First-principles data

1. RbSbTeO₆ in #74: DFT-r2SCAN mean atomic volume 14.7 Å^3/atom
2. CsLuSI₂ in #62: DFT-PBE mean atomic volume 40.7 Å^3/atom
3. AgBiSiTe₄ in #82: r2SCAN+rVV10 mean atomic volume 30.5 Å^3/atom
4. cubic perovskite SrMnO₃: r2SCAN+U mean atomic volume 11.0 Å^3/atom; vs lab value: SrMnO3 (P63/mmc): volume = 11.64 Å³/atom (diffraction)
5. NaSCN in #160: DFT-r2SCAN mean atomic volume 19.6 Å^3/atom; vs lab value: NaSCN (Pnma): volume = 19.36 Å³/atom (diffraction)
6. ordered NaBr₀.₅Cl₁.₅ in #166: DFT-r2SCAN mean atomic volume 26.5 Å^3/atom
7. ordered WI₁.₅Cl₁.₅ in #189: r2SCAN+U+rVV10 mean atomic volume 33.8 Å^3/atom
8. vacancy-ordered double perovskite Cs₂HfBr₆: DFT-PBE mean atomic volume 39.4 Å^3/atom
9. TiPtAs in #62: DFT-r2SCAN mean atomic volume 15.8 Å^3/atom
10. Cu2GeSe3 in P31m: DFT-r2SCAN mean atomic volume 21.8 Å^3/atom; vs lab value: Cu2GeSe3 (Cc): volume = 21.48 Å³/atom (293 K, diffraction)
11. LiMnFe₂O₄ in #119: DFT-r2SCAN mean atomic volume 9.6 Å^3/atom
12. TlSrO₂Cl in #12: DFT-r2SCAN mean atomic volume 20.9 Å^3/atom
13. M'-TmTaO₄: DFT-r2SCAN mean atomic volume 11.9 Å^3/atom
14. LuAgSe2 in P3m1: DFT-r2SCAN mean atomic volume 25.6 Å^3/atom
15. Ta6Zn7 in R-3m: DFT-r2SCAN mean atomic volume 15.3 Å^3/atom
16. RbLaTiO₄ in #129: DFT-r2SCAN mean atomic volume 15.5 Å^3/atom